{"compound": "cobalt monoaluminide", "space_group": "Pmm2, #25", "system": "ε_[001] = -0.75%, uniaxial", "method": "PBE", "volume [Å³ per atom]": 12}
{"compound": "CuMnO₂", "space_group": "P4/mmm, #123", "method": "PW91", "density of states within about 0.4 eV of the Fermi level [states/eV per atom]": 0.346, "largest spin moment on one atom [μB]": 3.968, "expt.": "CuMnO2 (triclinic, magnetically ordered, P-1): ordered moment = 3.05 μB (powder, for Mn, earlier neutron diffraction)"}
{"compound": "SnCdO₂", "space_group": "Cm, #8", "method": "LDA", "volume [Å³ per atom]": 18}
{"compound": "Mn₂VPO₇", "space_group": "Cm, #8", "method": "r2SCAN", "net magnetic moment [μB per atom]": 0.9}
{"compound": "antifluorite disodium oxide", "system": "+0.8% isotropic strain within the (110) plane", "method": "GW (G₀W₀@LDA)", "computed band gap [eV]": 4.0}
{"compound": "SnCuSi₂O₆", "space_group": "C2/c, #15", "method": "r2SCAN", "hole mass (harmonic mean over directions) [m_e]": 1.503, "largest spin moment on one atom [μB]": 0.687}
{"compound": "InScO₃", "space_group": "R32, #155", "method": "MACE-MPA-0 (machine-learned potential)", "volume [Å³ per atom]": 13}
{"compound": "RuNbO₄", "space_group": "Cmmm, #65", "system": "external pressure of 5 GPa", "method": "BLYP", "net magnetic moment [μB per atom]": 0.1}
{"compound": "LaKO₂", "space_group": "R3̄m, #166", "system": "external pressure of 10 GPa", "method": "HSE06+D3(BJ)", "computed band gap [eV]": 2.5}
{"compound": "TaNb4N5", "space_group": "P-6m2", "method": "PBEsol", "volume [Å³ per atom]": 11}
{"compound": "damiaoite (PtIn₂)", "method": "MACE-MPA-0 (machine-learned potential)", "lowest optical phonon at the zone centre (negative if imaginary) [cm⁻¹]": 126.8}
{"compound": "Sr₃CdF₈", "space_group": "Pm3̄m, #221", "method": "PBEsol", "mean electron effective mass [electron masses]": 0.58}
{"compound": "hexagonal molybdenum monophosphide", "method": "PBEsol", "resistivity times mean free path, ρλ (in the basal plane) [10⁻¹⁶ Ω m²]": 12.46, "resistivity times mean free path, ρλ (along c) [10⁻¹⁶ Ω m²]": 9.026}
{"compound": "AgCoO2", "space_group": "R-3m", "method": "MACE-MPA-0 (machine-learned potential)", "remark": "doubtful: the cell is unstable against strain in DFT", "elastic constant C11 [GPa]": 234.5, "elastic constant C12 [GPa]": 81.49, "elastic constant C13 [GPa]": 98.92, "elastic constant C33 [GPa]": 223.6, "elastic constant C44 [GPa]": -3.69}
{"compound": "TiV₂NbSe₈", "space_group": "Cmm2, #35", "method": "LDA", "net magnetic moment [μB per atom]": 0.0}
{"compound": "fcc metallic lithium", "method": "WC", "density of states within about 0.4 eV of the Fermi level [states/eV per atom]": 0.473}